First-principles data

BaBiSbO6 in P312, #149; DFT-HSE06; calculated Eg^dir: 3.38 eV; calculated band gap including spin-orbit coupling: 3.36 eV
Sc4Ta3C7 in R-3m, #166; DFT-PBEsol; theoretical density: 8.28 g/cc; formation energy ΔEcp relative to the most competing phases: 48 meV per atom; DOS(EF): 0.22 per eV per atom
Sr3CrO5 in P4/ncc, #130; r2SCAN+U; volume: 15.3 Å3/atom
Ni3AuN in Pm-3m; OFR2; theoretical density: 11.82 g/cc; DOS(EF): 0.94 per eV per atom
CuMn2CrO6 in C2/m, #12; r2SCAN+U; theoretical density: 4.33 g/cc; formation energy ΔEcp relative to the most competing phases: 72 meV per atom
B2 ZrRu in Pm-3m; DFT-r2SCAN; G-modulus: 89 GPa; modulus of elasticity: 231 GPa
K2VSbS5 in P2_1/m, #11; r2SCAN+rVV10; bulk elastic modulus: 16 GPa
NaSr2YRu4Si4 in P4/mmm, #123; DFT-r2SCAN; bulk elastic modulus: 45 GPa
Cu3VO4 in R3c, #161, (11-20) slab; r2SCAN+U; adsorption energy of H2O at a cation site: -0.47 eV; adsorption energy of NH3 at a cation site: -0.72 eV; relative energy of adsorption ΔEad(H2O) − ΔEad(NH3) at a surface metal or metalloid ion: 0.25 eV
Tl6Ti2O7 in R-3, #148; r2SCAN+rVV10; theoretical density: 8.66 g/cc; formation energy ΔEcp relative to the most competing phases: 39 meV per atom; E_coh: 4.70 eV atom⁻¹
Er12Os7 in P-3, #147; DFT-r2SCAN (remark: 4f moments left out); net spin moment: 0.00 μ_B/atom
BaSc6In7Te14 in R-3, #148; r2SCAN+rVV10 (remark: with spin-orbit coupling); formation energy ΔEcp relative to the most competing phases: 62 meV per atom
Sc2Co5NiB in I4mm, #107; DFT-r2SCAN; largest atomic magnetic moment: 1.03 μ_B; spontaneous magnetization: 0.42 T; absolute DOS spin polarization at EF: 86 %; energy gain of the FM state over the most stable alternative spin configuration: 25.2 meV per magnetic atom
Hf3Ta3N8 in P-6, #174; DFT-r2SCAN; G-modulus: 46 GPa; modulus of elasticity: 129 GPa
3R-NbS2; r2SCAN+D4; bulk elastic modulus: 48 GPa [measured: bulk modulus 57 GPa (3-layer polytype, powder X-ray diffraction in a diamond anvil cell to 14 GPa)]
GeS2 in Ibam, #72, (110) slab; r2SCAN+rVV10; γ_surf: 0.12 J m⁻²